Calculated properties

Crystal, Space group, Case, Functional, Remark, Result, expt.
SrInSnBr5, "P2_1/c, #14", -, DFT-HSE06, -, theoretical least direct gap 3.61 eV; theoretical band gap with spin-orbit coupling 3.50 eV, -
tetragonal Fe2B (2 1 1), -, slab: large, the study of adsorption in BEEF-vdW (on RPBE's structures), -, spread of the adsorption energy of H over BEEF-vdW's ensemble 0.08 eV, -
scheelite-type YAsO4, I41/a, -, DFT-HSE06, -, theoretical least direct gap 6.11 eV, -
Ba3Th20P24, P-3m1, -, DFT-r2SCAN, -, energy of formation -1.64 eV/atom, -
TiP2, "C2/m, #12", -, DFT-r2SCAN, -, volume 15.5 Å³/atom, -
Ba2SrSc2WO9, "P-3m1, #164", -, DFT-HSE06, -, theoretical band gap 3.83 eV, -
Ti9Ta3Sn3C8As3, "Pm, #6", -, DFT-PBEsol, -, volume 13.7 Å³/atom, -
c-BP, -, atoms: as cut, G0W0@r²SCAN, -, theoretical band gap by G0W0 2.14 eV, band gap = 2.0 eV (300 K)
ThAg2In, Fm-3m, -, DFT-r2SCAN, -, bulk modulus 94 GPa, -
ThRuGaH2, P63/mmc, (11-24) surface, DFT-r2SCAN, -, work function 3.79 eV, -
LiSi2P3, "Cmc2_1, #36", -, DFT-r2SCAN, -, shear modulus 39 GPa; Young's modulus 99 GPa, -
Y17Fe6SbO36, P1, -, r²SCANh, the magnetic order is undecided, net moment 0.50 μB/atom, -
TlHoSe2, "R-3m, #166", -, HSE06+D3, -, volume 27.2 Å³/atom, -
ScCoRuSi, "F-43m, #216", compare: mixture, RPBE against the same mixture relaxed again, -, energy in RPBE above the mixture of its competing phases 64 meV per atom, -
Mg3P2, Ia-3, -, r²SCAN+rVV10, -, energy of formation -0.81 eV/atom, "formation enthalpy = -464.6 kJ/mol, or -0.9631 eV/atom (298 K, relative to white phosphorus)"
rhombohedral Hg (12-32), -, -, r²SCAN+rVV10, -, surface energy 0.51 J/m2, -